DFT results

r2SCANh run on rhombohedral CaAlBSnO6 [R3] finished: theoretical smallest direct gap = 4.557 eV
HISS run on monoclinic C7H8N4Te [P21], -3% (010) biaxial strain, out-of-plane dimension fixed finished: theoretical smallest direct gap = 2.620 eV
HSE06 run on orthorhombic C2N2Te3 [Pnma], P = 0.5 GPa finished: theoretical smallest direct gap = 2.264 eV
HSE06 run on rhombohedral InGa6P3As4 [R3m], (0001) biaxial strain, ε = +3% finished: theoretical smallest direct gap = 1.105 eV
HSE06 run on Na2Li4UO6 [P-3m1] finished: theoretical smallest direct gap = 4.239 eV, hole mass (harmonic mean over directions) = 3.083 m_e
HSE06 run on Ag2HgGeS2Se2 [Fmm2] finished: theoretical smallest direct gap = 0.820 eV
HSE06 run on monoclinic Zn2Hg3S2Te3 [Cm] finished: theoretical smallest direct gap = 0.290 eV
GW (G₀W₀@HSE06) run on CsYHgSe3 [Cmcm], +1.5% uniaxial strain along [010], other dimensions held finished: theoretical smallest direct gap = 2.766 eV; vs measured: unstrained CsYHgSe3 (Cmcm): band gap 2.54 eV (single crystal, (001) face, single-crystal optical absorption)
HSE03 run on monoclinic SrCd2F6 [C2/m] finished: theoretical smallest direct gap = 5.807 eV
r2SCAN run on trigonal KCdBiBr6 [P312] finished: theoretical smallest direct gap = 3.868 eV
HSE06 run on In7GaP2As6 [Pmm2], +1% biaxial strain in the (001) plane finished: theoretical smallest direct gap = 0.568 eV
HSE06+D3 run on monoclinic HfZrSeO5 [Pm], -1% uniaxial strain parallel to [010] finished: theoretical smallest direct gap = 1.876 eV, energy relative to the unstrained cell = 1.314 meV/atom, uniaxial stress, positive in tension = -3.028 GPa
vdW-DF2 run on tetragonal Li2TlGaSe4 [I-42m] finished: theoretical smallest direct gap = 0.706 eV
rVV10 run on C8H18N2Te4 [C2/m], at 0.5 GPa finished: theoretical smallest direct gap = 0.704 eV
r2SCAN run on Ga4NP2As [Cm], -3% uniaxial strain along [001] finished: theoretical smallest direct gap = 0.184 eV
OFR2 run on Sr2PtNiO6 [R-3] (remark: doubtful: the gap is so narrow that the bands may be crossed or inverted) finished: theoretical smallest direct gap = 0.215 eV
DD-r2SCANH run on trigonal BaB2F8 [P-3m1], at the lattice parameters of SrB2F8 finished: theoretical smallest direct gap = 14.40 eV
rVV10 run on CH6N4O4 [P21/c], at 6 GPa finished: theoretical smallest direct gap = 1.759 eV
evGW0@PBEsol run on monoclinic AlNbO4 [C2/m], -0.75% uniaxial strain along [010] finished: theoretical smallest direct gap = 6.508 eV
revM06 run on orthorhombic KNbS3 [Amm2] (remark: doubtful: the step to a band edge, which was taken from another method's bands, may not hold here) finished: theoretical smallest direct gap = 3.213 eV
PBEsol run on monoclinic Sr2MoO5 [C2] finished: theoretical smallest direct gap = 2.949 eV
HSE06+D3 run on trigonal Zr2SnS6 [P-3m1] finished: theoretical smallest direct gap = 2.512 eV, hole mass (harmonic mean over directions) = 0.419 m_e
HSE06 run on triclinic BaSbH [P1], +3% (010) biaxial strain, out-of-plane dimension fixed finished: theoretical smallest direct gap = 1.103 eV
DSH run on tetragonal HfGeO4 [I-4m2] finished: theoretical smallest direct gap = 6.518 eV
HSE06 run on NiTl2F6 [P-3m1], on the lattice of PdTl2F6 finished: theoretical smallest direct gap = 2.461 eV
mTASK run on rhombohedral Si3H12AlN [R3m] finished: theoretical smallest direct gap = 7.956 eV
AK13 run on Sr3VN3 [Cmcm] finished: theoretical smallest direct gap = 1.673 eV
B1WC run on monoclinic C5H6O2 [P21/c] finished: theoretical smallest direct gap = 4.058 eV
PBEsol run on cubic Cs2LiInCl6 [Fm-3m] finished: theoretical smallest direct gap = 2.880 eV
PBEsol0 run on monoclinic Cd3Hg2ZnTe6 [Cm], (001) biaxial strain, ε = +3% finished: theoretical smallest direct gap = 1.132 eV
rev-vdW-DF2 run on orthorhombic Mo3WTe8 [Imm2], (010) biaxial strain, ε = -0.75% finished: theoretical smallest direct gap = 0.890 eV
HSE06+D3 run on triclinic C2BrNO [P-1], at the lattice parameters of C2ClNO finished: theoretical smallest direct gap = 4.308 eV